DFT results

orthorhombic ordered TlI$_{0.5}$Cl$_{0.5}$ [Amm2, orthorhombic], (001)-plane biaxial strain: +0.5% / RS-DDH / calculated lowest direct bandgap: 2.634 eV
rhombohedral TlK$_{2}$AsCl$_{6}$ [R3, rhombohedral] / MACE-MPA-0 (machine-learned potential) / lowest zone-center optical phonon frequency (negative if imaginary): 31.29 cm-1
tetragonal Al$_{2}$ZnCuAu$_{2}$Sc$_{2}$ [P-4m2, tetragonal] / PET-MAD-S 1.6 (machine-learned potential) / bulk elastic modulus: 104 GPa
monoclinic ordered Y$_{3}$Al$_{0.5}$Ga$_{0.5}$Se$_{2}$ [C2/m, monoclinic] / rMS-RPBEl / DOS within ~0.4 eV of E$_{F}$: 0.254 states/eV per atom
HfTi2FeOs2Al6 [Imm2] / MACE-MPA-0 (machine-learned potential) / Voigt–Reuss–Hill shear modulus: 40.99 GPa / VRH-averaged elastic modulus E: 114.1 GPa / ω$_{max}$(Γ) of the simulation cell: 387.3 cm-1 / HfTi$_{2}$Os$_{3}$Al$_{6}$–HfTi$_{2}$Fe$_{3}$Al$_{6}$ mixing energy (Imm2 endmembers as reference): -18.43 meV/atom / Poisson's ratio (Voigt–Reuss–Hill average): 0.392 / v$_{L}$ (polycrystal): 5.325 km s⁻¹
27R-SiC [R3m], +3% uniaxial strain along [1-100] / HSE06 / average transverse strain: -0.401 %
monoclinic ZrSnGe$_{2}$O$_{7}$ [C2, monoclinic] / LAK / calculated E$_{gap}$: 3.42 eV
trigonal IrLiS$_{2}$ [P3m1, trigonal] / r2SCAN / formation energy from the elements: -0.83 eV atom⁻¹
monoclinic LaSr$_{3}$O$_{4}$ [C2/m, monoclinic] / MACE-MPA-0 (machine-learned potential) / bulk elastic modulus: 70 GPa
NbNiCo4 [F-43m] / LDA (VWN) / DOS within ~0.2 eV of E$_{F}$: 1.830 states/eV per atom / electron spin polarization in an energy window around E$_{F}$: -66.23 % / largest local spin magnetic moment μ$_{spin}$: 1.000 μB
monoclinic ordered In$_{0.25}$Ga$_{0.5}$Al$_{0.25}$As$_{0.25}$Sb$_{0.75}$ [Cm, monoclinic] / PBEsol / formation energy from the elements: -0.15 eV atom⁻¹
monoclinic AuCu$_{5}$ [P2/m, monoclinic] / HSE06 / atomic volume: 13.0 Å3/atom
Pd2CuZn [Cmmm] / LDA / DOS within ~0.4 eV of E$_{F}$: 0.232 states/eV per atom
orthorhombic CrSi$_{2}$ [Fddd, orthorhombic], +3% biaxial strain parallel to (001), zero out-of-plane strain / r2SCAN (remark: without LO-TO splitting) / highest-frequency Γ mode without LO–TO splitting: 476 cm-1; vs lab value: unstrained CrSi2 (P6422): highest zone-centre phonon 456 cm⁻¹ (single crystal, 295 K, circularly polarised Raman)
trigonal Zn$_{3}$BeMg$_{2}$Te$_{6}$ [P3m1, trigonal] / PBEsol / Debye temperature from elastic constants: 214.3 K
NbNiSi [I4/mmm], on the lattice of ZrNiSi / r2SCAN / mean nearest-neighbor separation: 2.515 angstrom / ⟨d⟩ from the Nb site to its 9 NNs: 2.812 angstrom
Mo2ReSSe5 [Cm], -2.4% biaxial strain in the (001) plane, other dimensions held / rVV10 (remark: doubtful: two programs disagree under rVV10) / strain energy: 12.40 meV/atom
monoclinic TaLa$_{2}$NaO$_{6}$ [P2$_{1}$/c, monoclinic], -2.4% biaxial strain parallel to (010), zero out-of-plane strain / r2SCAN / lowest zone-center optical phonon frequency (negative if imaginary): 69.20 cm-1 / ε$_{∞}$ (isotropic average): 4.261 / orientationally averaged refractive index in the long-wavelength limit: 2.064
ilmenite-type ZnGeO3 [R-3] / HSE06 / atomic volume: 9.9 Å3/atom
tetragonal SnIrSr [P4/nmm, tetragonal] / r2SCAN / calculated E$_{gap}$: 0.00 eV
monoclinic ordered Ga$_{0.4}$Al$_{0.6}$Sb [C2, monoclinic] / HSE06 / calculated E$_{gap}$: 1.48 eV
hexagonal Au$_{3}$Ta [P-6m2, hexagonal] / PBEsol / atomic volume: 17.2 Å3/atom
tetragonal ZnBeGe$_{2}$As$_{4}$ [I-4, tetragonal] / PET-OMat-S (machine-learned potential) / bulk elastic modulus: 63 GPa
tetragonal Hf$_{2}$Sc$_{2}$O$_{5}$Se$_{2}$ [I4/mmm, tetragonal] / vdW-DF-C09 / harmonic average of the effective mass of holes over crystal directions: 0.509 m_e